Simulation summary

With DFT (PBEsol), we obtain for LaRuRhAs2 (space group I-4m2) (remark: without LO-TO splitting) a highest phonon wavenumber at q = 0 (without LO–TO splitting) of 270 cm-1.
With r2SCAN meta-GGA, we obtain for PtIr2Cu3 (space group P-6m2, No. 187) (ε_biax = +1.5% in the (0001) plane) (remark: without LO-TO splitting) a highest phonon wavenumber at q = 0 (without LO–TO splitting) of 238 cm-1.
Calculations on CuAgTe4O10 (space group P-1, No. 2) with r2SCAN+D3(BJ) (remark: without LO-TO splitting) yield a highest phonon wavenumber at q = 0 (without LO–TO splitting) of 774 cm-1.
Calculations on MgInBr2Cl (space group P4/mmm, No. 123) (+3% strain along [110], no Poisson relaxation) with DFT (PBEsol) (remark: without LO-TO splitting) yield a highest phonon wavenumber at q = 0 (without LO–TO splitting) of 339 cm-1.
With DFT (PBEsol), we obtain for SiO2 (silicon(IV) oxide) (space group C222_1, No. 20) (remark: without LO-TO splitting) a highest phonon wavenumber at q = 0 (without LO–TO splitting) of 1239 cm-1. Experiment gives SiO2 (P42/mnm) a highest zone-centre phonon of 966.2 cm⁻¹ (Raman).
Calculations on Rb2TiF4Cl2 (space group C2/m) with SevenNet-0 (machine-learned potential) (remark: without LO-TO splitting) yield a highest phonon wavenumber at q = 0 (without LO–TO splitting) of 574 cm-1.
With DFT (PBEsol), we obtain for Cu2CdGeSSe3 (space group Cm, No. 8) (at 1 gigapascals) (remark: without LO-TO splitting) a highest phonon wavenumber at q = 0 (without LO–TO splitting) of 341 cm-1.
With DFT (PBEsol), we obtain for calcite CaCO3 (space group R-3c) (remark: without LO-TO splitting) a highest phonon wavenumber at q = 0 (without LO–TO splitting) of 1432 cm-1. Experimentally, CaCO3 (calcite, R-3c) has a highest zone-centre phonon of 1440 cm⁻¹ (powder, film, micro-Raman).
With HSE06 hybrid DFT, we obtain for ZnCo2In (space group P4/mmm, No. 123) (remark: without LO-TO splitting) a highest phonon wavenumber at q = 0 (without LO–TO splitting) of 279 cm-1.
With PET-OMAD-S (machine-learned potential), we obtain for Hg2ZnSeTe2 (space group Imm2, No. 44) (-3.6% [100] uniaxial strain) (remark: without LO-TO splitting) a highest phonon wavenumber at q = 0 (without LO–TO splitting) of 188 cm-1.
With DFT (PBEsol), we obtain for BaIr2Pd (space group R3m, No. 160) (remark: without LO-TO splitting) a highest phonon wavenumber at q = 0 (without LO–TO splitting) of 193 cm-1.
With HSE12s+SOC, we obtain for VGe2 (vanadium digermanide) (space group I4/mmm, No. 139) ([001], [110] shear strain component = +5.4%) (remark: without LO-TO splitting) a highest phonon wavenumber at q = 0 (without LO–TO splitting) of 276 cm-1.
Calculations on CaInP (space group P3m1, No. 156) with DFT (PBEsol) (remark: without LO-TO splitting) yield a highest phonon wavenumber at q = 0 (without LO–TO splitting) of 258 cm-1.
Calculations on CuAu-ordered copper indium disulfide (under biaxial strain of +3% in the (100) plane, other dimensions fixed) with DFT (PBEsol) (remark: without LO-TO splitting) yield a highest phonon wavenumber at q = 0 (without LO–TO splitting) of 278 cm-1. Experimentally, unstrained CuInS2 (I-42d) has a highest zone-centre phonon of 328 cm⁻¹ (infrared spectroscopy).
With DFT (PBEsol), we obtain for Ir4Co (space group R-3m, No. 166) (remark: without LO-TO splitting) a highest phonon wavenumber at q = 0 (without LO–TO splitting) of 275 cm-1.
With r2SCAN meta-GGA, we obtain for Ba2CaWO6 (barium calcium tungsten oxide) (space group I4/m, No. 87) (remark: without LO-TO splitting) a highest phonon wavenumber at q = 0 (without LO–TO splitting) of 830 cm-1. When it is measured, the highest zone-centre phonon is 834 cm⁻¹ (powder, Raman).
Calculations on CrB-type YGe (space group Cmcm) with DFT-LDA (remark: without LO-TO splitting) yield a highest phonon wavenumber at q = 0 (without LO–TO splitting) of 215 cm-1.
Calculations on SnTe (stannous telluride) (space group P6_3mc, No. 186) with rVV10 (remark: without LO-TO splitting) yield a highest phonon wavenumber at q = 0 (without LO–TO splitting) of 160 cm-1.
With SevenNet-0 (machine-learned potential), we obtain for ScMgPt2Al (space group I-4m2, No. 119) (remark: without LO-TO splitting) a highest phonon wavenumber at q = 0 (without LO–TO splitting) of 375 cm-1.
Calculations on V3Te (space group Pm-3n, No. 223) with r2SCAN meta-GGA (remark: without LO-TO splitting) yield a highest phonon wavenumber at q = 0 (without LO–TO splitting) of 291 cm-1.
With DFT (PBEsol), we obtain for Zn2Cd2Se3Te (space group Pm) (remark: without LO-TO splitting) a highest phonon wavenumber at q = 0 (without LO–TO splitting) of 203 cm-1.
Calculations on CaMgSe2 (space group R-3m, No. 166) with PET-MAD-S 1.6 (machine-learned potential) (remark: without LO-TO splitting) yield a highest phonon wavenumber at q = 0 (without LO–TO splitting) of 294 cm-1.
Calculations on SnTaNbO6 (space group Cm, No. 8) with HSE06 hybrid DFT (remark: without LO-TO splitting) yield a highest phonon wavenumber at q = 0 (without LO–TO splitting) of 894 cm-1.
With HSE06 hybrid DFT, we obtain for CaTi2Ir2 (space group I4/mmm) (at 7.5 GPa) (remark: without LO-TO splitting) a highest phonon wavenumber at q = 0 (without LO–TO splitting) of 324 cm-1.
With r2SCAN meta-GGA, we obtain for InSnSb2 (space group R-3m, No. 166) (remark: without LO-TO splitting) a highest phonon wavenumber at q = 0 (without LO–TO splitting) of 124 cm-1.
Calculations on Ta3NbTe8 (space group R-3m) with HSE06+D3(BJ) (remark: without LO-TO splitting) yield a highest phonon wavenumber at q = 0 (without LO–TO splitting) of 265 cm-1.
With r2SCAN meta-GGA, we obtain for Si2CSn (space group Fmm2, No. 42) (under biaxial strain of +3% in the (010) plane, other dimensions fixed) (remark: without LO-TO splitting) a highest phonon wavenumber at q = 0 (without LO–TO splitting) of 652 cm-1.
With PET-OMAD-S (machine-learned potential), we obtain for PtSe (space group R3m, No. 160) (under biaxial strain of +3% in the (0001) plane, other dimensions fixed) (remark: without LO-TO splitting) a highest phonon wavenumber at q = 0 (without LO–TO splitting) of 197 cm-1.
Calculations on rock-salt magnesium selenide (space group Fm-3m, No. 225) with r2SCAN meta-GGA (remark: without LO-TO splitting) yield a highest phonon wavenumber at q = 0 (without LO–TO splitting) of 183 cm-1.
With PET-OMat-S (machine-learned potential), we obtain for In3Ga3N5As (space group P3m1, No. 156) (remark: without LO-TO splitting) a highest phonon wavenumber at q = 0 (without LO–TO splitting) of 680 cm-1.
Calculations on Ag3GeS4 (space group I-42m, No. 121) with DFT (PBEsol) (remark: without LO-TO splitting) yield a highest phonon wavenumber at q = 0 (without LO–TO splitting) of 351 cm-1.
Calculations on LaCuAl3 (space group I4mm, No. 107) with HISS (remark: without LO-TO splitting) yield a highest phonon wavenumber at q = 0 (without LO–TO splitting) of 326 cm-1.